Ti2MoCo6Ni3 (R3m, rhombohedral) was studied in GGA-PBEsol, where its stiffness matrix element C33 equals 467.4 GPa, its stiffness matrix element C44 equals 109.1 GPa, its Poisson's ratio νH in the Hill approximation equals 0.285, its longitudinal acoustic velocity (polycrystalline average) equals 6.793 km s⁻¹, its shear sound speed (polycrystalline) equals 3.726 km s⁻¹ and its elastic Debye temperature θD equals 554.2 K.
Within r2SCAN+SOC, C15 ZrFe2 (Fd-3m, cubic) is found to have a net spin moment of 1.12 μ_B/atom. In experiments on it, the net moment is 1.05 μB/atom (at 4.2 K).
Within MS2, HfTi2Pt4Sb4 (Ama2) (remark: doubtful: it includes the strain energy of another functional's geometry) is found to have an E_f of -0.82 eV atom⁻¹.
Within HSE06 hybrid DFT, Pb7SnS8 (Fm-3m, cubic) is found to have an average electron effective mass of 0.16 m_0.
FeIr2Al4 (P42/mmc, tetragonal) was studied in GGA-PBEsol, where its E_f equals -0.64 eV atom⁻¹.
Within GGA-PBEsol, YAg5 (C2/m, monoclinic) (remark: doubtful: it relaxed to a cell whose proportions differ from the given one's by over 8%) is found to have an E_f of -0.13 eV atom⁻¹.
Within r2SCAN meta-GGA, cubic quadruple perovskite SrMn7O12 is found to have an atomic volume of 10.1 Å^3/atom.
Within r2SCAN meta-GGA, Cu3AgCd2Si2Se4Te4 (C2, monoclinic) is found to have an E_f of -0.33 eV atom⁻¹.